Simulation summary

Formula  Symmetry  measured  Functional  Formation enthalpy [eV atom⁻¹]
Ca1 Cd1 Li4 O4  P-3m1, trigonal  -  r2SCAN  -2.1
Nd4 Ni2 Pb1 Sb3  R3m, rhombohedral  -  r2SCAN  -1.0
Y3ThN4  Pm-3m  -  r2SCAN  -1.9
I1 Li1 O6 Pb1  P312, trigonal  -  r²SCAN+rVV10  -0.8
B2 YIr  Pm-3m  formation enthalpy -132 kJ/mol, or -0.683 eV/atom (powder, direct synthesis calorimetry at 1473 K)  PBE  -0.8
Er1 Pt2 Si2  I4/mmm, tetragonal  -  r2SCAN  -1.0
Cu6Ga4S9  Cm  -  LDA  -0.5
Rb2Sn2O3  Cmcm  -  r2SCAN  -1.6
Cs3 F7 Hg2  I4/mmm, tetragonal  -  r2SCAN  -2.3
CeRuB2  Pnma  -  PBE  -0.6
2H-TaS2  -  formation enthalpy -354 kJ/mol, or -1.223 eV/atom (powder, Kubaschewski's thermochemical tables)  r²SCAN+rVV10  -1.2
Ca1 F4 Mg1  I4_1/a, tetragonal  -  r2SCAN  -4.0
Mo6 S8 Sn1  R-3, rhombohedral  -  r2SCAN  -0.8
I1 Ru2 Y2  P-6m2, hexagonal  -  r2SCAN  -0.6
Al1 Ga1 Te5  I-4, tetragonal  -  r²SCAN+rVV10  -0.3
Al1 O2 Rb1  Fd-3m, cubic  -  r2SCAN  -2.8